First-principles data

PW91 gives PtNi3Si8 (P4/mmm) (remark: doubtful: it includes the strain energy of another functional's geometry) an E_f of -0.33 eV atom⁻¹.
When Cu2GeS3 (Cc) is measured, the formation enthalpy is -213.7 kJ/mol, or -0.3691 eV/atom (298 K, EMF with Cu4RbCl3I2 solid electrolyte). optB88-vdW gives monoclinic copper germanium sulfide an E_f of -0.46 eV atom⁻¹.
SevenNet-l3i5 (machine-learned potential) gives InScO3 (Pm-3m) an E_f of -1.80 eV atom⁻¹.
PBE+D3 gives Ga4AlSb5 (I-4) an E_f of -0.17 eV atom⁻¹.
DFT-PBEsol gives LuTaO4 (lutetium tantalate) (P2/c) (remark: doubtful: it relaxed to a cell whose proportions differ from the given one's by over 8%) an E_f of -3.40 eV atom⁻¹.
PET-MAD-S 1.6 (machine-learned potential) predicts that In3GaPSb3 (Amm2) has an E_f of -0.25 eV atom⁻¹.
PET-MAD-S 1.6 (machine-learned potential) predicts that W2Mo3 (Fmmm) has an E_f of 0.00 eV atom⁻¹.
r2SCAN+rVV10 gives NaSb2NbO6 (P4mm) (remark: doubtful: it includes the strain energy of another functional's geometry) an E_f of -1.80 eV atom⁻¹.
DFT-PBEsol predicts that Cu2TaNbO6 (R3) (remark: doubtful: it includes the strain energy of another functional's geometry) has an E_f of -1.99 eV atom⁻¹.
DFT-PBE predicts that Nb2CO (R-3m) (remark: doubtful: it includes the strain energy of another functional's geometry) has an E_f of -1.18 eV atom⁻¹.
PET-OMAD-S+D3(BJ) (machine-learned potential) predicts that InGaP2 (Amm2) has an E_f of -0.24 eV atom⁻¹.
MACE-MPA-0 (machine-learned potential) gives Fe2PtPd (P4/mmm) an E_f of -0.14 eV atom⁻¹.
MACE-MPA-0 (machine-learned potential) predicts that Ni6BSn2 (P-62m) has an E_f of -0.17 eV atom⁻¹.
vdW-DF2 gives TaWS2Se2 (P3m1) (remark: doubtful: it includes the strain energy of another functional's geometry) an E_f of -0.68 eV atom⁻¹.
Experiment gives Ta2O5 (phase not stated) a formation enthalpy of -3.029 eV/atom (298 K). DFT-PBEsol predicts that Ta2O5 (tantalum pentoxide) (I4/mmm) (remark: doubtful: it includes the strain energy of another functional's geometry) has an E_f of -2.69 eV atom⁻¹.
PBE+U gives CaCo3Sn4O12 (Im-3) an E_f of -1.94 eV atom⁻¹.
MACE-MPA-0 (machine-learned potential) predicts that CuZnSTe (R3m) has an E_f of -0.38 eV atom⁻¹.
Experimentally, WO3 (P21/c) has a formation enthalpy of -201.45 kcal/mol (298 K, yellow form). DFT-r2SCAN gives tetragonal tungsten trioxide (P4/ncc) (remark: doubtful: it includes the strain energy of another functional's geometry) an E_f of -2.25 eV atom⁻¹.
Measurements on Mg3As2 (phase not stated) find a formation enthalpy of -440 kJ/mol (298 K, Knudsen effusion mass spectrometry). DFT-PBEsol gives beta-magnesium arsenide an E_f of -0.61 eV atom⁻¹.
SCAN predicts that Pb2HfZrO6 (Fm-3m) (remark: doubtful: it includes the strain energy of another functional's geometry) has an E_f of -2.77 eV atom⁻¹.
DFT-PBE predicts that InSnBr3 (Pnma) (remark: doubtful: it includes the strain energy of another functional's geometry) has an E_f of -0.80 eV atom⁻¹.
r2SCAN+rVV10 gives Au2AgSn (Amm2) (remark: doubtful: it includes the strain energy of another functional's geometry) an E_f of -0.04 eV atom⁻¹.
rev-vdW-DF2 predicts that PbSiPAs (R3m) has an E_f of 0.06 eV atom⁻¹.
DFT-PBE gives HgZn3O4 (P3m1) an E_f of -1.06 eV atom⁻¹.